orthorhombic germanium(IV) sulfide (space group Fdd2, #43) / HSEsol / formation energy from the elements -0.40 eV/atom; vs experiment: GeS2 (phase not stated): formation enthalpy -125.4 kJ/mol, or -0.4332 eV/atom (298 K)
orthorhombic PdK2TeO5 (space group Imma, #74) / DFT (r2SCAN) / density ρ 5.00 g/cm3 / E_compound − E_competing phases 44 meV/atom / cohesion energy 3.77 eV/atom
cubic Pd3Zr (space group Pm-3m, #221) / DFT (r2SCAN) / mean atomic volume 16.0 A^3/atom; vs experiment: Pd3Zr (P63/mmc): volume 15.74 Å³/atom (diffraction)
double perovskite TaAlCa2O6 / DFT (r2SCAN) / mean atomic volume 11.1 A^3/atom
KNO (space group P21/c) / PBEsol, quasi-harmonic to first order / direction-averaged linear CTE at 300 K from PBEsol 38.5 ppm/K / average Grüneisen parameter at 300 K (PBEsol) 1.69 / PBEsol thermal pressure coefficient at 300 K 3.38 MPa/K
Be(H2PO2)2 (space group I-42d) / r²SCAN+rVV10 / mean atomic volume 25.0 A^3/atom; vs experiment: Be(H2PO2)2 (P41212): volume 11.45 Å³/atom (293 K, diffraction)
cubic NiBaH3 (space group Pm-3m, #221) / DFT (r2SCAN) / formation energy from the elements -0.36 eV/atom
Ag2Fe2TeSe3 (space group C2) / hybrid DFT (HSE06) / computed energy gap 1.54 eV
NaLi2YSb2 (space group P-3m1) / hybrid DFT (HSE06) / computed energy gap 0.34 eV
rhombohedral AcLiTeF2 (space group R3m, #160) / a fit to the RPA's screening (on r²SCAN's bands) / screening wave vector 1.27 Å⁻¹
tetragonal Pd2LuNaF8 (space group I422, #97) / hybrid DFT (HSE06) / computed energy gap 3.30 eV
Hg(SCN)Cl (space group Pnma) / r²SCAN+D4 / density ρ 4.52 g/cm3 / E_compound − E_competing phases 265 meV/atom
CsCl-type PdMg (space group Pm-3m, #221), compare: elements / DFT (PBEsol) / V0 (PBEsol) 15.52 A^3/atom / energy of formation ΔEf (GGA-PBEsol) -0.699 eV/atom; vs experiment: volume 15.19 Å³/atom (diffraction)
monoclinic TiMnCa2O6 (space group P2_1/c, #14) / DFT (PBE) / formation energy from the elements -2.73 eV/atom
Be4AlC2N (space group P3m1) / diffusion Monte Carlo on cohesion (with LDA's fixed nodes) / E_coh (DMC) 5.17 eV/atom
SrTiN2 (space group P4/nmm) / DFT (r2SCAN) / density ρ 4.68 g/cm3 / cohesion energy 5.62 eV/atom
monoclinic lithium orthogermanate (space group C2/c, #15) / DFT (r2SCAN) / mean atomic volume 10.9 A^3/atom; vs experiment: Li4GeO4 (Cmcm): volume 9.60 Å³/atom (diffraction)
orthorhombic AuCu2LaBa2O7 (space group Pmmm, #47) / DFT (r2SCAN) / formation energy from the elements -1.96 eV/atom
hexagonal FeZr3Sc3Sb2 (space group P-62m, #189) / DFT (PBEsol) / density ρ 6.26 g/cm3 / density of states at the Fermi level 1.59 per eV per atom
cubic Pt7Mn (space group Fm-3m, #225) / DFT (r2SCAN) / formation energy from the elements -0.27 eV/atom
orthorhombic Cr2LaB6 (space group Immm, #71) / DFT (PBE) / mean atomic volume 9.6 A^3/atom
orthorhombic PdCeGe2 (space group Cmcm, #63) / DFT (r2SCAN) / density ρ 7.86 g/cm3 / E_compound − E_competing phases -21 meV/atom / cohesion energy 4.78 eV/atom / density of states at the Fermi level 0.50 per eV per atom
tetragonal Co4Fe2TiSc (space group P4/mmm, #123) / DFT (r2SCAN) / net magnetization 1.35 μB/atom
orthorhombic Bi2ZnBa2 (space group Ibam, #72) / DFT (PBE) / density ρ 6.53 g/cm3 / E_compound − E_competing phases -37 meV/atom / cohesion energy 2.76 eV/atom